DFT results

When MnFeCo2Ni4 [Pmm2] (on the lattice of MnFePd2Ni4) is calculated with optPBE-vdW, the net magnetization is 1.5 μB/atom.
We ran PET-OMAD-S (machine-learned potential) on CaMgV2O7 [C2] (remark: without LO-TO splitting) and found that its highest Γ-point phonon frequency is 899 1/cm.
When Pt3Co8 [C2/m] is calculated with SevenNet-0 (machine-learned potential), the mean atomic volume is 12 Å^3/atom.
We ran rMS-RPBEl on GaRh4Mg3 [P4/mmm] and found that its mean atomic volume is 15 Å^3/atom.
When Ga4SnS7 [Pc] ((001)-plane biaxial strain: -2%) is calculated with DFT (PBEsol), the mean atomic volume is 22 Å^3/atom. When unstrained Ga4SnS7 (Pc) is measured, the volume is 22.91 Å³/atom (293 K, diffraction).
When C14H6Br2O2 [P-1] (at a pressure of 6 GPa) is calculated with GW (G₀W₀@PBEsol), the theoretical direct band gap is 2.242 eV.
When an isolated sheet of ordered GeS1.5Te0.5 (biaxially strained in plane by -0.8%) is calculated with DFT (LDA) (remark: doubtful), the vacuum work function is 5.4 eV.
When Al2GaIn3As6 [C222] is calculated with SevenNet-l3i5 (machine-learned potential), the isotropic shear modulus μ (Hill approximation) is 25.89 GPa, the Hill-averaged Young's modulus is 67.33 GPa, the Poisson's ratio (Voigt–Reuss–Hill average) is 0.300, the Vickers hardness (empirical model) is 3.910 GPa, the longitudinal wave speed cL in a polycrystal is 4.357 km s⁻¹ and the aggregate shear-wave velocity VS is 2.329 km s⁻¹.
We ran r²SCAN+rVV10 on TiSe2 [R-3m] (biaxially strained by +2.4% in the (0001) plane, cell otherwise fixed) and found that its mean Fermi velocity ⟨vF⟩ is 2.832 10⁵ m/s.
We ran PET-MAD-S 1.6 (machine-learned potential) on ordered Mg0.4Zn0.6S0.4Te0.6 [R3m] (-3% uniaxial deformation along [1-100]) and found that its mean atomic volume is 26 Å^3/atom.
We ran DFT (r2SCAN) on pyrochlore Ir2Bi2O7 ((111)-plane biaxial strain: +1.5%) and found that its lattice parameter a is 10.42 Å, its density ρ is 10.74 g cm⁻³, its average nearest-neighbor distance is 2.084 Å, its shortest Ir–X distance (X in the first shell) is 2.007 Å, its longest center-to-vertex distance in the Ir coordination polyhedron is 2.038 Å and its perpendicular strain ε⊥ along the (111) normal is -1.293 %. Experimentally, unstrained Ir2Bi2O7 (pyrochlore, Fd-3m) has a = 10.331 Å (powder, X-ray diffraction).
When In3Al3As5Sb [P3m1] (on the lattice of In3Al3P5Sb) is calculated with DFT (r2SCAN), the theoretical direct band gap is 0.277 eV.